* MgO, (001) surface plane, 10.4 Å slab: PBE ionization potential 5.16 eV [experiment: MgO (Fm-3m): ionisation energy 9.1 eV (UPS)]
* wurtzite SiGe (P63mc), (10-10) surface, 10.2 Å film, hydrogen-capped: optB88-vdW ionization potential 4.70 eV
* wurtzite CdTe (P63mc), (11-20) surface, 11.7 Å film: RPBE+D3 ionization potential 5.31 eV [experiment: CdTe (F-43m): ionisation energy 5.9 eV (sum of gap and electron affinity)]
* chalcopyrite CuGaSe2, (110) surface plane, 5.9 Å slab: vdW-DF2 ionization potential 5.52 eV
* BAlAsSb (R3m), (11-20) surface plane, 7.8 Å slab: PBE+rVV10L ionization potential 4.99 eV
* ordered Mg0.5Cd0.5Te (R3m), (11-20) surface plane, 7.0 Å slab: HSE06 ionization potential 6.00 eV
* ordered W0.5Mo0.5SSe (Cm), nanosheet, 2-layer: HSE06@PBE (remark: doubtful) ionization potential 5.34 eV
* HgP4 (P2_1/c), (010) surface plane, 13.0 Å slab: r2SCAN ionization potential 5.06 eV
* ordered Ga0.75Al0.25As (Cm), (010) surface plane, 8.1 Å slab: SCAN ionization potential 5.51 eV
* BiSbSeTe2 (P2_1/m), nanosheet, 2-layer: rev-vdW-DF2 ionization potential 5.01 eV
* MnReS4 (P-1), nanosheet, 2-layer: LDA (remark: doubtful) ionization potential 5.72 eV
* Ca2SeTe (R3m), (11-20) surface, 4.7 Å film: r2SCAN ionization potential 5.57 eV
* alpha-quartz SiO2 (P3121), (0001) surface, 5.5 Å film: HSE06+D3(BJ) ionization potential 9.49 eV [experiment: SiO2 (amorphous): ionisation energy 9.4 eV]
* B1 PbSe, (001) surface plane, 6.2 Å slab: SCAN ionization potential 4.60 eV
* hexagonal diamond Sn (P6_3/mmc), (0001) surface plane, slab thickness 11.4 Å, H-passivated: revPBE+D3(BJ) ionization potential 4.28 eV
* phenacite-type Ge3N4, (0001) surface plane, 6.2 Å slab: r2SCAN ionization potential 6.44 eV
* HgS (P6_3mc), (10-10) surface plane, 7.4 Å slab: LDA ionization potential 5.80 eV [experiment: HgS (phase not stated): ionisation energy 5.9 eV (photoelectric threshold)]
* Bi2InSbS2Te4 (Pm), nanosheet, 2-layer: LDA (remark: doubtful) ionization potential 5.11 eV
* ordered GaTe0.5Se0.5 (R3m), nanosheet, 3-layer: r2SCAN+D3(BJ) (remark: doubtful) ionization potential 5.69 eV
* TiO2-II (Pbcn), (001) surface, 12.2 Å film: PBEsol ionization potential 6.90 eV [experiment: TiO2 (P42/mnm): ionisation energy 7.36 eV (single crystal, (001) face, photoelectron spectroscopy)]
* KMgSb (P6_3mc), (10-10) surface plane, 4.2 Å slab: PBEsol ionization potential 3.50 eV
* ordered Cd0.5Zn0.5O (Pmn2_1), (010) surface plane, 18.3 Å slab: HSE03 ionization potential 6.10 eV
* cubic Na3PS4, (001) surface plane, 17.3 Å slab: PBE+D3(BJ) ionization potential 5.73 eV
* ordered PbS0.5Te0.5 (R-3m), (11-20) surface plane, 8.7 Å slab: WC ionization potential 4.63 eV
* ordered Sc0.25In0.25Al0.5N (Imma), (110) surface plane, 10.8 Å slab: PBE ionization potential 4.21 eV
* Cs2O (R-3m), (11-20) surface plane, 6.4 Å slab: HSE06@PBE ionization potential 3.30 eV
* 6H-ZnS (P63mc), (10-10) surface, 7.8 Å film: PBE ionization potential 5.12 eV [experiment: ZnS (phase not stated): ionisation energy 7.5 eV (photothreshold)]
* α-NaVO3, (001) surface plane, 5.5 Å slab: PBEsol ionization potential 7.37 eV
* W2MoS4Se2 (Cm), nanosheet, 2-layer: PBE+D3(BJ) (remark: doubtful) ionization potential 5.55 eV
* ZrSeS2, sheet: r2SCAN (remark: doubtful) ionization potential 6.02 eV
* rock-salt ZnO, (110) surface plane, 15.1 Å slab: SCAN ionization potential 5.33 eV [experiment: ZnO (P63mc): ionisation energy 7.92 eV]
* HfZrP2ICl, sheet: WC ionization potential 5.57 eV